Computed values

Compound & Symmetry & Case & Method & Remark & Result & experimental value \\
\hline
SnNb$_2$O$_6$ & C2/m, No. 12 & - & r2SCAN+rVV10 & - & computed E$_g$ 2.15 eV & SnNb2O6 (C2/c): band gap 2.4 eV \\
SnGeSe4 & P2/m & sheet, 1 layer & r2SCAN+D3(BJ) & - & electron affinity 5.58 eV & - \\
BiSb3Se8 & P1 & - & rev-vdW-DF2 & - & volume 28.6 Å3/atom & - \\
TaW2Mo & Immm & - & OFR2 & doubtful: it includes the strain energy of another functional's geometry & ΔE$_f$ -0.11 eV atom⁻¹ & - \\
V2MoS6 & C2/m & sheet, 1 layer & DFT (r2SCAN) & - & WF 5.77 eV & - \\
Au3Ag & P-6m2 & (11-20) surface, 4.3 Å film & DFT (PBEsol) & - & γ$_{surf}$ 1.21 J m-2 & - \\
Cd$_2$BeSeTe$_2$ & I$\bar{4}$m2, No. 119 & (100)-oriented surface, film thickness 10.6 Å & MS0 & - & electron affinity 3.61 eV & - \\
BiSnCs & P6$_3$mc, No. 186 & (10$\bar{1}$0)-oriented surface, film thickness 4.0 Å & PBEsol+D3(BJ) & - & IP 3.91 eV & - \\
ZnBe$_2$Te$_3$ & Cc, No. 9 & - & DFT (PBEsol) & - & computed minimum direct energy gap 2.261 eV & - \\
Sn4S3SeTe4 & Cm & - & DFT (r2SCAN) & - & a-axis lattice constant 13.66 angstrom; b-axis length 7.953 angstrom; cell parameter along the c axis 7.848 angstrom & - \\
T2-Ta$_5$B$_2$Si & - & neutral vacancy on the tantalum sublattice (4-fold site), 32 atoms per supercell & DFT (r2SCAN) & - & density of states N(E) averaged over approximately E$_F$ ± 0.4 eV 0.281 states/eV per atom & - \\
antiperovskite SnCa$_3$O & Pm$\bar{3}$m, No. 221 & - & PBE0 & - & computed largest gap near E$_F$ 1.067 eV; computed E$_{LUMO}$ − E$_{HOMO}$ 1.067 eV & - \\
RbGeF$_2$Cl & P2$_1$/m, No. 11 & neutral argon interstitial, 40-atom simulation cell, with respect to the elemental phases & hybrid DFT (HSE06) & doubtful: it includes the strain energy of another functional's geometry & defect formation energy 0.86 eV & - \\
SnZrTe$_4$ & Cmc2$_1$, No. 36 & free-standing 2D crystal, 2-layer slab & HSE12 & - & IP 4.96 eV & - \\
Pb$_2$HgBr$_4$ & C2/m, No. 12 & (001)-oriented surface, film thickness 14.4 Å & DFT (r2SCAN) & - & electron affinity 4.14 eV & - \\
Li$_3$PS$_4$ & I$\bar{4}$2m, No. 121 & - & HSE06+BSE & - & binding energy of the first direct exciton 0.705 eV; refractive index at 589 nm including excitonic effects 2.294 & - \\